Calculated properties

Crystal	Symmetry	System	Theory	Remark	Result	lab value
purple plague (AuAl2)	-	P = 1.5 GPa	GGA-PBEsol	-	cell length a 5.976 Å; density ρ 7.809 g cm⁻³; mean nearest-neighbor separation 2.588 Å; d_min(Au–first shell) 2.588 Å; maximum distance from Au to its first-shell neighbors 2.588 Å; volume strain εV -1.260 %	AuAl2 (face-centred cubic, Fm-3m) at ambient pressure: a = 6 Å; AuAl2 (fcc, Fm-3m) at ambient pressure: density 7.71 g/cm³ (X-ray density from lattice constant)
MgCu2-type ZrV2	-	-	GGA-PBEsol	-	density of states N(E) averaged over approximately EF ± 0.2 eV 1.876 states/eV per atom	-
ordered Sn0.375Si0.625	C2/c	[100] axis strained uniaxially by -1.2%	GGA-PBE	-	volume per atom 25.6 Å3/atom	-
L10 NiFe	P4/mmm	shear strain of +1.8% between the [110] and [001] directions	EAM (force field)	-	energy relative to the unstrained structure 3.455 meV/atom; σ_shear 5.948 GPa	-
Re3Pd5	Pmm2	-	MACE-MPA-0 (machine-learned potential)	-	volume per atom 15.0 Å3/atom	-
PtZnSe2	C2/m	-	GGA-PBE	doubtful	cell length a 7.530 Å	-
Ru3Ir2Co	P-3m1	-	r²SCAN	-	computed bandgap energy 0.00 eV	-
ordered In0.25Ga0.25Al0.5P	R3m	-1% biaxial strain parallel to (0001)	GGA-PBE	-	energy relative to the unstrained structure 2.381 meV/atom; average in-plane stress (tensile positive) -1.704 GPa	-
TaCu	P4/nmm	-	r²SCAN	-	formation energy from the elements 0.16 eV/atom	-
Sc2GeHfO7	Cm	-	HSE03	-	computed bandgap energy 5.99 eV	-
ordered Mg0.5Zn0.5O	I41/amd	-	GLLB-SC	-	computed bandgap energy 3.79 eV	Mg0.5Zn0.5O (alloy, P63mc): band gap 4.5 eV (film)
cubic CsPbF3	-	-	GGA-PBEsol	-	volume per atom 22.2 Å3/atom	volume 22.12 Å³/atom (diffraction)
Ti2VTa2C5	R-3m	+3% biaxial strain in (0001), no Poisson relaxation	GGA-PBE	-	computed bandgap energy 0.00 eV	-
CoNi4Si10	R-3m	-	SCAN	-	computed bandgap energy 0.00 eV	-
Co3Ni2Si10	C2/m	+1.5% uniaxial strain along [010]	MACE-MPA-0 (machine-learned potential)	-	energy relative to the unstrained structure 1.720 meV/atom; uniaxial stress (tension positive) 2.829 GPa	-
Ba3Pb2O7	I4/mmm	-	MACE-MPA-0+D3(BJ) (machine-learned potential)	-	bulk modulus 89 GPa	-
MgGeN2	P3m1	[0001] axis strained uniaxially by +1.5%	MACE-MPA-0 (machine-learned potential)	without LO-TO splitting	highest Γ-point phonon frequency 776 cm⁻¹	-
TiSi7C8	P3m1	-	PET-MAD-S 1.6 (machine-learned potential)	-	formation energy from the elements -0.31 eV/atom	-
ordered Mo0.25W0.75S2	Imm2	[001] axis strained uniaxially by +1.2%	PBE+D3(BJ)	-	energy relative to the unstrained structure 1.710 meV/atom; uniaxial stress (tension positive) 2.725 GPa	-
ordered Cd0.75Hg0.25S	P-43m	in the Cd3HgSe4 lattice	HSE06@PBE	-	computed minimum direct band gap 1.297 eV	-
K2NaCrF6	Fm-3m	-	GGA-PBE	-	volume per atom 14.8 Å3/atom	volume 14.17 Å³/atom (293 K, diffraction)
MnFe3Ge8	C222	+2% uniaxial strain along [010]	LDA	-	net magnetic moment μ 0.34 μ_B/atom	-
Al2AsPO8	P222	-0.8% biaxial strain parallel to (100)	optB88-vdW	-	electron effective mass m* 0.77 m_e	-
BaSr2Pb3O9	P4/mmm	-	GGA-PBE	-	formation energy from the elements -1.58 eV/atom	-
SnSe2	-	two-dimensional crystal	LDA	-	lowest ω_opt(Γ) (< 0 if imaginary) 111.5 cm⁻¹	-
Mg14SnSb	Amm2	-	GGA-PBEsol	-	volume per atom 22.8 Å3/atom	-
ordered Si0.5Ge0.3Sn0.2	R3m	+0.75% biaxial strain parallel to (0001)	GGA-PBE	-	density of states N(E) averaged over approximately EF ± 0.2 eV 0.053 states/eV per atom; energy relative to the unstrained structure 1.134 meV/atom; average in-plane stress (tensile positive) 1.082 GPa	-
c-HfO2	-	P = 12 GPa	GGA-PBE	-	lowest ω_opt(Γ) (< 0 if imaginary) 270.7 cm⁻¹; mean high-frequency relative permittivity 5.220	HfO2 (phase not stated) at ambient pressure: electronic permittivity 4 (refractive index squared)
ordered NbAs0.25P0.75	C2	+1.6% biaxial strain parallel to (001)	revTPSS	-	density of states N(E) averaged over approximately EF ± 0.2 eV 0.141 states/eV per atom	-
Bi4AsO4Br	C2/m	at 2 GPa	GGA-PBE	-	computed bandgap energy 0.00 eV	-
Ca2VN3	C2/c	P = 4 GPa	GGA-PBEsol	-	maximum distance from N to its first-shell neighbors 1.850 Å; volume strain εV -3.562 %	-
AgSbOSe	P3m1	-	MACE-MPA-0 (machine-learned potential)	-	volume per atom 21.2 Å3/atom	-